First-principles data

We ran HSEsol on Ca2ZnNBi (P21/m) and found that its volume is 22.1 Å³ per atom.
We ran r2SCAN+D3(BJ) on Hf₂TiSe₂Te₄ (C2/m, #12) and found that its volume is 28.2 Å³ per atom.
When Ti₂PtSiGe (Pmc2₁, #26) is calculated with r2SCAN+SOC, the volume is 15.2 Å³ per atom.
We ran PET-MAD-S 1.6 (machine-learned potential) on Pt₂GaSi (P2₁/m, #11) and found that its volume is 15.6 Å³ per atom.
We ran PET-OMat-S (machine-learned potential) on TaCo4Al3 (I4/mmm) and found that its volume is 12.4 Å³ per atom.
We ran PBEsol on PbGe₃STe₂Se (Cm, #8) and found that its volume is 25.0 Å³ per atom.
Experimentally, Sr2TaN3 (C2/c) has a volume of 17.68 Å³/atom (diffraction). We ran SevenNet-l3i5 (machine-learned potential) on Sr₂TaN₃ (C2/c, #15) and found that its volume is 18.2 Å³ per atom.
We ran r²SCAN on Mo₂Ru₅ (R-3m, #166) and found that its volume is 14.2 Å³ per atom.